Formula; Space group; System; Theory; Volume [Å³ per atom]; lab value
BaMnGe; Amm2; -; r2SCAN; 27; BaMnGe (P4/nmm): volume 26.93 Å³/atom (diffraction)
Ca5Ni13Ga2; P-3m1; -; r2SCAN+rVV10; 17; -
manganese hexafluorosilicate; P6_3/m; -; r2SCAN+U; 12; -
chalcopyrite AgInSe2; I-42d; -; HSEsol; 27; volume 27.00 Å³/atom (diffraction)
Ba7Al10; R-3m; -; r2SCAN; 31; -
Ni(ClO2)Cl2; Pc; -; r2SCAN+U; 20; -
AlHTe; Pnnm; -; HSE06; 25; -
ZnW2O4; Fd-3m; -; r2SCAN+U; 12; -
Sr2CoSbO6; C2/m; no spin; r2SCAN+U; 12; -
PrHg4Zn2; I4/mmm; -; r2SCAN; 22; -
KMg2InS4; I-42m; -; r2SCAN; 25; -
CsPbO(CO3); Cm; -; r2SCAN+rVV10; 18; -
Sc2CuAl3; P6_3/mmc; -; r2SCAN; 17; -
Y4Mg2RuSi3; Immm; no spin; r2SCAN; 22; -
Li2ThF6; I4/m; -; HSE06; 15; -
LuBi2InO6; R3; -; r2SCAN+U; 15; -
CdAu2I4; I4_1/a; -; PBE; 98; -
Mn2OSe; P-4m2; -; r2SCAN; 17; -
La2TeBr2; R-3m; -; r2SCAN+rVV10; 34; -
NaHgTlBi; Pmmm; -; r2SCAN; 27; -
Al2ReN4; I-4; -; r2SCAN; 13; -
LuMn2Rh4Sn; P4/mmm; -; r2SCAN; 16; -
Ag2Cu2O3; I41/amd; -; PBE; 14; volume 13.22 Å³/atom (diffraction)
Li2LaMg; F-43m; -; r2SCAN; 27; -
PbTiO3; R-3; -; r2SCANh; 17; PbTiO3 (P4mm): volume 12.68 Å³/atom (298 K, diffraction)
NaLuCl4; P2/c; -; r2SCAN+rVV10; 26; -
MgSiTe3; C2/m; -; r2SCAN+rVV10; 32; -
La2CuGaO6; R-3; -; r2SCAN; 12; -
Ni4Al4Si; P-4c2; no spin; r2SCAN; 13; -
Na2SiSe3; C2/m; -; r2SCAN; 29; -
ZrNCl; R-3m; -; HSE06; 19; volume 17.29 Å³/atom (diffraction)
CsTcO(OH)F2; Pnma; -; r2SCAN; 14; -